Calculated properties

When ScS (P-6m2, hexagonal) is calculated with optB88-vdW, the theoretical band gap Eg is 0.00 eV. Experiment gives ScS (Fm-3m) a band gap of 0 eV (metallic, no gap).